Computed values

According to DFT-HSE06, type-VIII clathrate Sn has a volume per atom of 38.5 A^3/atom. Measurements on Sn (I41/amd) find a volume of 27.05 Å³/atom (diffraction).
According to DFT-r2SCAN, Re2C (No. 194) has a magnetization M of 0.00 μ_B/atom.
According to DFT-PBEsol, A15 Ta3Sn has a formation energy per atom of -0.08 eV/atom.
At the DFT-PBEsol level, a (103) slab of ScTiRu2 (No. 123) shows a work function φ of 4.00 eV.
At the DFT-PBEsol level, the (110) surface of TaMn (Pm-3m) (no spin) shows a surface formation energy of 3.23 J/m².
At the r2SCAN-L level, Be2PH (No. 6) shows an average ³¹P isotropic shielding of 768 ppm and a site-to-site variation in ³¹P NMR shielding of 38 ppm.
According to B3LYP, Ti3SnO8 (No. 12) has a computed lowest direct bandgap of 5.27 eV, a computed electronic band gap Eg with SOC included of 5.17 eV, a mass per unit volume of 3.94 g/cm3 and a formation energy with respect to competing phases of 69 meV atom⁻¹.
According to DFT-r2SCAN, La2Hf2O7 pyrochlore has a lattice thermal conductivity along the a axis at 300 K from the Boltzmann transport equation with r2SCAN of 2.92 W/m·K, a lattice thermal conductivity along the b axis at 300 K (BTE, r2SCAN) of 2.92 W/m·K, a lattice thermal conductivity along the c axis at 300 K (BTE, r2SCAN) of 2.92 W/m·K, a phonon MFP at 50% of cumulative κL at 300 K from the Boltzmann transport equation with r2SCAN of 26.0 nm, a r2SCAN-BTE orientationally averaged lattice thermal conductivity at 300 K in the isotopically pure limit of 2.92 W/m·K and a 4-phonon to total scattering rate ratio for heat-carrying modes (phonon BTE, r2SCAN, 300 K) of 14.9 %.
At the r2SCAN+rVV10 level, a (110) slab of Tl2Mg8Te9 (No. 221) shows a surface formation energy of 0.39 J/m².
According to DFT-r2SCAN, ordered Ge0.75Si0.25O2 (No. 154) has a LTC in the direction of easiest heat flow at 300 K from the phonon Boltzmann equation at the r2SCAN level of 8.57 W/m·K.
At the HSE06, on the structure from r2SCAN level, ThCuPSe (No. 156) shows an optical dielectric constant ε∞ calculated with HSE06 of 10.22.
According to r2SCAN+U, columbite-type ZnV2O6 has a mass per unit volume of 4.84 g/cm3 and a formation energy with respect to competing phases of 9 meV atom⁻¹. In the lab, ZnV2O6 (C2) shows a density of 4.35 g/cm³.